DFT results

When HgZn3Te4 (space group I-42m) (temperature: 300) is calculated with Boltzmann equation in r²SCAN, the Tr(κ<sub>L</sub>)/3 at 300 K from DFT (r2SCAN) and the Boltzmann transport equation is 2.84 W/m-K, the lattice thermal conductivity along the least conductive direction at 300 K (r2SCAN) is 2.62 W/m-K, the lattice thermal conductivity anisotropy κ<sub>max</sub>/κ<sub>min</sub> at 300 K (r2SCAN) is 1.13, the mean relative phonon linewidth at 300 K (r2SCAN) is 1.7 % and the relative coherence contribution to the lattice thermal conductivity at 300 K (BTE, r2SCAN) is 3.02 %.
When InGeTe3 (space group R-3) (temperature: 300) is calculated with Boltzmann equation in r²SCAN+rVV10, the Tr(κ<sub>L</sub>)/3 at 300 K from DFT (r2SCAN) and the Boltzmann transport equation is 1.78 W/m-K, the minimum principal component of κ<sub>ph</sub>(300 K) from the BTE at the r²SCAN level is 0.72 W/m-K, the max-to-min anisotropy ratio of the phonon thermal conductivity at 300 K from r²SCAN BTE calculations is 3.23, the average phonon linewidth-to-frequency ratio at 300 K from the Boltzmann transport equation with r2SCAN is 2.69 % and the relative coherence contribution to the lattice thermal conductivity at 300 K (BTE, r2SCAN) is 5.71 %. Measurements on it find a thermal conductivity of 0.75 W/(m K) (polycrystal, 95% dense, 295 K, laser flash).
We ran Boltzmann equation in r²SCAN+rVV10 on CuMgInTe3 (space group C2221) (temperature: 300) and found that its Tr(κ<sub>L</sub>)/3 at 300 K from DFT (r2SCAN) and the Boltzmann transport equation is 6.40 W/m-K, its minimum over directions of the lattice thermal conductivity (LTC) at 300 K using r²SCAN with a dispersion correction is 5.06 W/m-K, its r2SCAN+rVV10 anisotropy ratio (max/min) of the lattice thermal conductivity at 300 K is 1.4, its average frequency-normalised phonon broadening at 300 K from r2SCAN including dispersion interactions is 1.4 % and its relative coherence contribution to the lattice thermal conductivity at 300 K (BTE, r2SCAN) is 1.68 %.
When Y<sub>3</sub>ScO<sub>6</sub> (space group R3, no. 146) (temperature: 300) is calculated with Boltzmann equation in r²SCAN+rVV10, the Tr(κ<sub>L</sub>)/3 at 300 K from DFT (r2SCAN) and the Boltzmann transport equation is 9.56 W/m-K, the minimum principal component of κ<sub>ph</sub>(300 K) from the BTE at the r²SCAN level is 8.74 W/m-K, the max-to-min anisotropy ratio of the phonon thermal conductivity at 300 K from r²SCAN BTE calculations is 1.14, the average phonon linewidth-to-frequency ratio at 300 K from the Boltzmann transport equation with r2SCAN is 1.70 % and the relative coherence contribution to the lattice thermal conductivity at 300 K (BTE, r2SCAN) is 3.00 %.
We ran Boltzmann equation in r²SCAN on MgBe2Se3 (space group Cmc21) (temperature: 300) and found that its Tr(κ<sub>L</sub>)/3 at 300 K from DFT (r2SCAN) and the Boltzmann transport equation is 19.98 W/m-K, its lattice thermal conductivity along the least conductive direction at 300 K (r2SCAN) is 18.3 W/m-K, its max-to-min anisotropy ratio of the phonon thermal conductivity at 300 K from r²SCAN BTE calculations is 1.14, its average phonon linewidth-to-frequency ratio at 300 K from the Boltzmann transport equation with r2SCAN is 0.57 % and its relative coherence contribution to the lattice thermal conductivity at 300 K (BTE, r2SCAN) is 0.60 %.
We ran Boltzmann equation in r²SCAN on Zn<sub>2</sub>SiS<sub>4</sub> (space group I-4, no. 82) (temperature: 300) and found that its Tr(κ<sub>L</sub>)/3 at 300 K from DFT (r2SCAN) and the Boltzmann transport equation is 11.03 W/m-K, its lattice thermal conductivity along the least conductive direction at 300 K (r2SCAN) is 10.59 W/m-K, its lattice thermal conductivity anisotropy κ<sub>max</sub>/κ<sub>min</sub> at 300 K (r2SCAN) is 1.06, its mean relative phonon linewidth at 300 K (r2SCAN) is 1.1 % and its relative coherence contribution to the lattice thermal conductivity at 300 K (BTE, r2SCAN) is 0.71 %.
When Gd<sub>5</sub>Te<sub>7</sub> (space group P-1, no. 2) (temperature: 300) is calculated with Boltzmann equation in r²SCAN (remark: without scattering by electrons or spins; metallic, and in good metals electrons carry most of the heat; the lattice part leaves out scattering by electrons, so may be too high), the Tr(κ<sub>L</sub>)/3 at 300 K from DFT (r2SCAN) and the Boltzmann transport equation is 2.45 W/m-K, the lattice thermal conductivity along the least conductive direction at 300 K (r2SCAN) is 1.88 W/m-K and the lattice thermal conductivity anisotropy κ<sub>max</sub>/κ<sub>min</sub> at 300 K (r2SCAN) is 1.54.
When Mg<sub>2</sub>SeS (space group R-3m, no. 166) (temperature: 300) is calculated with Boltzmann equation in r²SCAN+rVV10, the Tr(κ<sub>L</sub>)/3 at 300 K from DFT (r2SCAN) and the Boltzmann transport equation is 6.08 W/m-K, the minimum principal component of κ<sub>ph</sub>(300 K) from the BTE at the r²SCAN level is 6.06 W/m-K, the max-to-min anisotropy ratio of the phonon thermal conductivity at 300 K from r²SCAN BTE calculations is 1.00, the average phonon linewidth-to-frequency ratio at 300 K from the Boltzmann transport equation with r2SCAN is 2.00 % and the relative coherence contribution to the lattice thermal conductivity at 300 K (BTE, r2SCAN) is 3.00 %.
When CuGa3As2Te2 (space group C2) (temperature: 300) is calculated with Boltzmann equation in r²SCAN+rVV10, the Tr(κ<sub>L</sub>)/3 at 300 K from DFT (r2SCAN) and the Boltzmann transport equation is 12.17 W/m-K, the minimum principal component of κ<sub>ph</sub>(300 K) from the BTE at the r²SCAN level is 11.49 W/m-K, the max-to-min anisotropy ratio of the phonon thermal conductivity at 300 K from r²SCAN BTE calculations is 1.15, the average frequency-normalised phonon broadening at 300 K from r2SCAN including dispersion interactions is 1.0 % and the relative coherence contribution to the lattice thermal conductivity at 300 K (BTE, r2SCAN) is 0.66 %.
We ran Boltzmann equation in r²SCAN on BaW<sub>2</sub>O<sub>6</sub> (space group Cmcm, no. 63) (temperature: 300) (remark: without scattering by electrons; metallic, and in good metals electrons carry most of the heat; the lattice part leaves out scattering by electrons, so may be too high) and found that its Tr(κ<sub>L</sub>)/3 at 300 K from DFT (r2SCAN) and the Boltzmann transport equation is 9.92 W/m-K, its lattice thermal conductivity along the least conductive direction at 300 K (r2SCAN) is 6.32 W/m-K and its lattice thermal conductivity anisotropy κ<sub>max</sub>/κ<sub>min</sub> at 300 K (r2SCAN) is 2.59.
We ran Boltzmann equation in r²SCAN+rVV10 on chalcopyrite ZnSiP<sub>2</sub> (space group I-42d, no. 122) (temperature: 300, grain: 1) and found that its Tr(κ<sub>L</sub>)/3 at 300 K from DFT (r2SCAN) and the Boltzmann transport equation is 28.75 W/m-K, its minimum principal component of κ<sub>ph</sub>(300 K) from the BTE at the r²SCAN level is 28.66 W/m-K, its max-to-min anisotropy ratio of the phonon thermal conductivity at 300 K from r²SCAN BTE calculations is 1.00, its average phonon linewidth-to-frequency ratio at 300 K from the Boltzmann transport equation with r2SCAN is 0.63 %, its relative coherence contribution to the lattice thermal conductivity at 300 K (BTE, r2SCAN) is 0.55 % and its r2SCAN-BTE mean phonon thermal conductivity κ<sub>ph</sub> at 300 K with 1 nm grains is 0.673 W/m-K.
We ran Boltzmann equation in r²SCAN on Cu<sub>2</sub>ZnSiSe<sub>2</sub>S<sub>2</sub> (space group Pc, no. 7) (temperature: 300) and found that its Tr(κ<sub>L</sub>)/3 at 300 K from DFT (r2SCAN) and the Boltzmann transport equation is 4.63 W/m-K, its minimum principal component of κ<sub>ph</sub>(300 K) from the BTE at the r²SCAN level is 4.49 W/m-K, its max-to-min anisotropy ratio of the phonon thermal conductivity at 300 K from r²SCAN BTE calculations is 1.08, its average phonon linewidth-to-frequency ratio at 300 K from the Boltzmann transport equation with r2SCAN is 2.79 % and its relative coherence contribution to the lattice thermal conductivity at 300 K (BTE, r2SCAN) is 2.87 %.